DFT results

Q: What does DFT-PBEsol give for FePd5 [P4/mmm, no. 123]?
A: The frequency of the lowest Γ-point optical mode (negative values denote imaginary frequencies) is 76.27 cm-1.

Task: estimate the DFT-PBEsol result for Mg2Ru2Ga3 [C2/m].
Answer: density of states within about 0.2 eV of the Fermi energy 0.467 states/eV per atom

Q: What does DFT (r2SCAN) give for L10 VRh (pressure: 6 GPa)?
A: The unit cell dimension a is 2.698 Å, the lattice parameter c is 3.599 Å, the density is 9.753 g cm⁻³, the mean nearest-neighbour (NN) spacing is 2.622 Å, the minimum distance from V to its nearest neighbors is 2.622 Å and the longest V–neighbour distance in the first coordination sphere is 2.698 Å.
Experiment gives VRh (P4/mmm) at ambient pressure a = 2.749, c = 3.595 Å (diffraction).

Task: estimate the r2SCAN+D4 result for C2N2Te [Cmce, no. 64].
Answer: calculated minimum direct band gap 3.380 eV